{"formula": "NH4I", "sg": "Imm2, no. 44", "xc": "r2SCAN+D3(BJ)-ATM", "theoretical band gap [eV]": 4.4}
{"formula": "MgScCu2", "sg": "Fm-3m, no. 225", "case": "+2% isotropic strain within the (111) plane", "xc": "HSE", "D(E) averaged from about 0.2 eV below to about 0.2 eV above EF [states/eV per atom]": 0.583, "Fermi velocity averaged over the Fermi surface [10⁵ m/s]": 5.803, "E_strain [meV per atom]": 6.393, "direction-averaged in-plane stress σip (positive for tension) [GPa]": 2.871}
{"formula": "BaSrNb2O6", "sg": "Fm-3m, no. 225", "case": "under 10 GPa", "xc": "r²SCAN", "V/N [Å³ per atom]": 13}
{"formula": "TeAsBr", "sg": "P3m1, no. 156", "xc": "DFT-LDA", "V/N [Å³ per atom]": 27}
{"formula": "Na3TeF", "sg": "Pm-3m, no. 221", "case": "under biaxial strain of -2.4% in the (001) plane, other dimensions fixed", "xc": "HSE12+SOC", "remark": "without LO-TO splitting", "top zone-centre optical mode [cm⁻¹]": 279}
{"formula": "anatase-type ZrO2", "sg": "I41/amd", "xc": "N12", "V/N [Å³ per atom]": 14, "observed": "ZrO2 (P21/c): volume = 11.74 Å³/atom (diffraction)"}
{"formula": "Cd2Zn3S4Se", "sg": "R3m, no. 160", "xc": "GGA-PBEsol", "V/N [Å³ per atom]": 22}
{"formula": "RuRh4Al5", "sg": "P4/m", "xc": "r²SCAN", "electron-phonon resistivity at 300 K [uOhm cm]": 3}